Calculated properties

Crystal & Space group & Case & Method & Remark & Volume per atom [Å³ per atom] & measured \\
\hline
γ-MnS & - & under an applied pressure of 1.5 GPa & SevenNet-0 (machine-learned potential) & not the ground state & 22.0 & MnS (F-43m) at ambient pressure: volume = 21.95 Å³/atom (diffraction) \\
ordered Na0.5Rb0.5LaO2 & #187 & - & OFR2 & - & 17.7 & - \\